{"formula": "Na2NiCoAs2", "sg": "P-4m2", "case": "-2.25% biaxial strain in the (110) plane", "xc": "DFT (PBE)", "magnetic moment [μB/atom]": 0.27}
{"formula": "Ga6Se5S", "case": "sheet", "xc": "DFT (PBE)", "theoretical band gap [eV]": 2.03}
{"formula": "wurtzite ZnSe", "sg": "P63mc", "case": "+3% biaxial strain in the (0001) plane", "xc": "Stillinger-Weber (force field)", "volume [Å³/atom]": 23.6, "expt.": "unstrained ZnSe (P63mc): volume = 22.39 Å³/atom (diffraction)"}
{"formula": "HgRb2F4", "sg": "I4/mmm", "case": "at 1.5 GPa", "xc": "AM05", "hole mass (harmonic mean over directions) [m_e]": 0.812}
{"formula": "NiSi2", "sg": "Fm-3m", "case": "-1.2% biaxial strain in the (001) plane", "xc": "DFT-LDA", "lowest optical phonon at the zone centre (negative if imaginary) [cm⁻¹]": 315.2}
{"formula": "cadmium fluoride", "sg": "P3121", "xc": "r2SCAN meta-GGA", "formation energy [eV/atom]": -2.30, "expt.": "CdF2 (Fm-3m): formation enthalpy = -700 kJ/mol (298 K, thermochemical tables)"}
{"formula": "Sn3Cu2Au", "sg": "Cm", "xc": "DFT (PBE)", "volume [Å³/atom]": 20.9}
{"formula": "W2S3Se", "sg": "Pmm2", "case": "-1% uniaxial strain along [001]", "xc": "PBE+D3(BJ)", "lowest optical phonon at the zone centre (negative if imaginary) [cm⁻¹]": 28.15}
{"formula": "molybdenum disulfide", "case": "sheet", "xc": "WC", "electron affinity [eV]": 4.17}
{"formula": "InGa2AlO6", "sg": "Cm", "xc": "DFT (PBEsol)", "volume [Å³/atom]": 11.2}
{"formula": "ruthenium aluminide", "sg": "Pm-3m", "case": "keeping the NiAl lattice", "xc": "DFT (PBEsol)", "remark": "doubtful", "mean Fermi velocity [10⁵ m/s]": 6.534}
{"formula": "Mn6SbCoO12", "sg": "P1", "xc": "r2SCAN meta-GGA", "theoretical gap between filled and empty bands at the mesh's k-points, which can be wider than the band gap (0 if under 0.1 eV) [eV]": 0.00}
{"formula": "ZnMg2CdTe4", "sg": "P-42m", "xc": "HSE06@PBE", "theoretical band gap [eV]": 2.35}
{"formula": "Al8Te2Se5S", "case": "sheet", "xc": "LAK", "electron affinity [eV]": 3.51}
{"formula": "CoPd", "sg": "P-6m2", "xc": "DFT (PBEsol)", "remark": "without LO-TO splitting", "highest zone-center phonon [cm-1]": 267}
{"formula": "Si3C2Ge", "sg": "I-4m2", "case": "-4.5% biaxial strain in (001), no Poisson relaxation", "xc": "DFT (PBEsol)", "remark": "doubtful", "energy relative to the unstrained cell [meV/atom]": 63.65}
{"formula": "MoW3Si8", "sg": "Cmmm", "case": "ε_biax = +1% in the (100) plane", "xc": "PET-MAD-S 1.6 (machine-learned potential)", "volume [Å³/atom]": 13.5}
{"formula": "HSnPSe3", "case": "sheet", "xc": "HSEsol", "theoretical smallest direct gap [eV]": 2.232}
{"formula": "Ta5P6", "sg": "P63/mcm", "xc": "DFT (PBEsol)", "volume [Å³/atom]": 16.3}
{"formula": "HgRu2Si", "sg": "P4/mmm", "case": "uniaxial strain ∥ [110]: -1.2%", "xc": "DFT (PBEsol)", "density of states within about 0.2 eV of the Fermi level [states/eV per atom]": 1.078, "mean Fermi velocity [10⁵ m/s]": 3.154, "energy relative to the unstrained cell [meV/atom]": 1.466, "uniaxial stress, positive in tension [GPa]": -2.533}
{"formula": "VZnLiF6", "sg": "P42nm", "xc": "PBE+U", "largest spin moment on one atom [μB]": 1.900}
{"formula": "BaSrTi2O6", "sg": "Imm2", "xc": "BLYP", "hole mass (harmonic mean over directions) [m_e]": 1.401}
{"formula": "InGa2YN4", "sg": "P2/m", "xc": "DFT (PBEsol)", "remark": "doubtful: the gap is so narrow that the bands may be inverted", "hole mass (harmonic mean over directions) [m_e]": 0.512}
{"formula": "Al2GaP3", "sg": "Cc", "case": "+3.6% biaxial strain in (010), no Poisson relaxation", "xc": "HSE06@PBE", "theoretical smallest direct gap [eV]": 2.559}
{"formula": "AuCa2As", "sg": "Fm-3m", "case": "ε_biax = +3% in the (110) plane", "xc": "HSE06 hybrid DFT", "theoretical band gap [eV]": 0.16}
{"formula": "Sn4SeS7", "case": "sheet", "xc": "HSE06@PBE", "theoretical band gap [eV]": 2.17}
{"formula": "NbTaSe5", "sg": "Pm", "xc": "RPBE", "remark": "doubtful: it includes the strain energy of another functional's geometry", "formation energy [eV/atom]": -0.34}
{"formula": "FeBi2ScO6", "sg": "R3", "case": "ε_biax = +1% in the (0001) plane", "xc": "DFT (PBE)", "lattice constant a [Å]": 5.773, "lattice constant c [Å]": 14.32, "density [g/cm³]": 7.410, "mean distance to the nearest neighbour [Å]": 2.074, "shortest distance from Fe to its first shell of neighbours [Å]": 1.986, "longest distance from Fe to its first shell of neighbours [Å]": 2.215}
{"formula": "Janus SnSSe", "sg": "P3m1", "case": "uniaxial strain ∥ [11-20]: +2.4%", "xc": "GW (G0W0@PBE)", "theoretical smallest direct gap [eV]": 1.530}
{"formula": "rhombohedral germanium selenide", "sg": "R3m", "case": "ε_biax = +2% in the (0001) plane", "xc": "GW (G0W0@PBE)", "remark": "doubtful: the gap is so narrow that the bands may be crossed or inverted", "theoretical band gap [eV]": 0.12, "expt.": "unstrained GeSe (Pnma): band gap = 1.2 eV (optical)"}
{"formula": "Cu2SrS2", "sg": "I4/mmm", "xc": "r2SCAN meta-GGA", "theoretical band gap [eV]": 1.36}
{"formula": "Cd2Bi", "sg": "P6/mmm", "case": "on the lattice of In2Bi", "xc": "PET-OMAD-S (machine-learned potential)", "lowest optical phonon at the zone centre (negative if imaginary) [cm⁻¹]": -30.49}